Compound  Space group  Case  measured  Theory  Volume [Å³/atom]
AlGa3AsSb3  Pmm2  -  -  PET-MAD-S 1.6 (machine-learned potential)  27
monoclinic PbSn5Se6  #12  -  -  PBE0  27
B1 strontium monoxide  -  -  volume 17.18 Å³/atom (diffraction)  DFT (LDA)  16
BaSr2SnO  P4/mmm  -  -  DFT (r2SCAN)  29
hexagonal Be2Ti  #191  -  -  DFT (r2SCAN)  11
cubic CaLiLuIn  #216  -  -  optB86b-vdW  25
trigonal CsIrS2  #164  -  -  DFT (r2SCAN)  23
Li2Be2PAs  P4mm  -  -  DFT (PBEsol)  13
tetragonal NbNiSi  #129  -  -  DFT (LDA)  13
LiNaGeF6  P312  -  -  hybrid DFT (HSE06)  12
orthorhombic manganese monotelluride  #36  +1.2% biaxial strain in the (100) plane  unstrained MnTe (P63/mmc): volume 25.08 Å³/atom (diffraction)  SevenNet-0+D3(BJ) (machine-learned potential)  31
rhombohedral Sr2Ir3Ag  #166  -  -  PET-OMat-S (machine-learned potential)  20
YSc3Ga2N6  P2/m  -  -  r2SCAN+SOC  11
stibnite (diantimony trisulfide)  -  -  volume 24.25 Å³/atom (173 K, diffraction)  optB88-vdW  26
trigonal ZrTi4VN6  #156  -  -  PET-OMAD-S (machine-learned potential)  10
orthorhombic B6N5As  #25  -  -  SevenNet-0 (machine-learned potential)  7